{"compound": "monoclinic Pt1 S2 Se2 Sn1", "space_group": "Pm, No. 6", "method": "PBE+D3(BJ)", "remark": "doubtful", "average high-frequency dielectric constant": 16.58, "static refractive index n(0) averaged over directions": 4.072}
{"compound": "monoclinic B5 N6 Sb1", "space_group": "Cm, No. 8", "method": "PET-MAD-S 1.6 (machine-learned potential)", "remark": "doubtful: it includes the strain energy of another functional's geometry", "E_form [eV per atom]": -1.01}
{"compound": "perovskite MgGeO3", "space_group": "Pnma, No. 62", "system": "+1.5% axial strain in the [001] direction", "method": "HSE06@PBE", "calculated smallest valence-to-conduction band gap at the same k-point [eV]": 4.573, "measured": "unstrained MgGeO3 (Pbca): optical gap = 5.68 eV (polycrystal, 295 K, diffuse reflectance)"}
{"compound": "cubic Al1 Ga1 O3", "space_group": "Pm-3m, No. 221", "system": "using the ScAlO3 cell parameters", "method": "PW91", "calculated Eg [eV]": 0.00, "measured": "Al1 Ga1 O3 (alloy, R-3c): band gap = 6.45 eV (film, XPS energy-loss onset)"}
{"compound": "monoclinic Ba1 Mn8 P4", "space_group": "C2/m, No. 12", "method": "GGA-PBE", "magnetic moment [Bohr magnetons per atom]": 0.00}
{"compound": "orthorhombic Mg3 O7 Ti2", "space_group": "Cmc2_1, No. 36", "system": "(001) plane strained biaxially by -1.2%", "method": "GGA-PBEsol", "average volume per atom [Å³ per atom]": 9.9}
{"compound": "rhombohedral In1 N2 Sc1", "space_group": "R-3m, No. 166", "method": "SCAN", "remark": "doubtful: it includes the strain energy of another functional's geometry", "E_form [eV per atom]": -1.02}
{"compound": "As1 Br1 Zr1", "system": "two-dimensional crystal", "method": "GGA-PBEsol", "remark": "without LO-TO splitting", "top zone-centre optical mode [cm-1]": 266}
{"compound": "hcp Ni", "space_group": "P6_3/mmc, No. 194", "method": "WC", "DOS near EF (about ±0.2 eV) [states/eV per atom]": 1.970, "spin polarisation in the vicinity of the Fermi level [%]": -82.24, "highest spin magnetic moment among all atomic sites [Bohr magnetons]": 0.641, "measured": "Ni (Fm-3m): ordered moment = 0.62 μB (for Ni, neutron scattering)"}
{"compound": "monoclinic C1 Cr1 N1 Ti1", "space_group": "Cm, No. 8", "system": "(001) plane strained biaxially by -0.75%", "method": "GGA-PBEsol", "magnetic moment [Bohr magnetons per atom]": 0.00}
{"compound": "monoclinic O4 Ta1 Y1", "space_group": "P2_1, No. 4", "system": "(001) plane strained biaxially by +2%", "method": "GGA-PBEsol", "unit-cell parameter a [Å]": 5.237, "unit-cell parameter b [Å]": 5.284, "c-axis lattice parameter [Å]": 5.255, "mass density [g/cm³]": 7.710, "average distance from each atom to its closest neighbor [Å]": 2.042, "shortest bond length from Ta to its first coordination sphere [Å]": 1.961, "measured": "unstrained O4 Ta1 Y1 (phase not stated): density = 7.5 g/cm³ (Nb-activated phosphor)"}
{"compound": "wurtzite AlSb", "space_group": "P63mc", "system": "-4.5% biaxial strain in the (0001) plane, other dimensions held", "method": "PET-OMAD-S (machine-learned potential)", "E_strained − E_unstrained [meV/atom]": 49.88, "average in-plane normal stress (+ tensile, − compressive) [GPa]": -6.773}